## Ca$_2$ZrSnO$_6$ in P4/mmm, tetragonal, at 8 gigapascals
LDA results
volume: 13 Å³/atom

## Cu3Au-type MnPt$_3$
r2SCAN results
volume: 15 Å³/atom
experiment: volume = 14.80 Å³/atom (diffraction)

## sulvanite-type Cu$_3$NbS$_4$
LDA results
volume: 19 Å³/atom
experiment: volume = 20.80 Å³/atom (294 K, diffraction)

## LaPbAlNbO$_6$ in F$\bar{4}$3m, cubic, ε$_{biax}$ = -4.5% in the (001) plane
PBE results
volume: 12 Å³/atom

## TiV$_4$Si$_3$ in I4/mcm, tetragonal
rev-vdW-DF2 results
volume: 13 Å³/atom

## Ge5C3 in P-43m, +2% uniaxial strain along [001]
LDA results
volume: 14 Å³/atom

## Mn$_3$Fe$_2$Ni$_5$ in P4/mmm, tetragonal, ε$_{biax}$ = +1.5% in the (001) plane
PBE results
volume: 12 Å³/atom

## ordered MoS$_{1.25}$Se$_{0.75}$ in Pm, monoclinic, ε$_{biax}$ = -2.4% in the (001) plane
PET-OMAD-S+D3(BJ) (machine-learned potential) results
volume: 17 Å³/atom

## PtCoO2 in R-3m
MACE-MPA-0 (machine-learned potential) results
volume: 11 Å³/atom

## Bi-II
LDA results
volume: 32 Å³/atom
experiment: Bi (R-3m): volume = 35.07 Å³/atom (78 K, diffraction)

## Au2AgSn in P-6m2, +1.6% biaxial strain in the (0001) plane
BLYP results
volume: 25 Å³/atom

## BiSc$_2$InN$_4$ in P4/mmm, tetragonal
PBE results
volume: 13 Å³/atom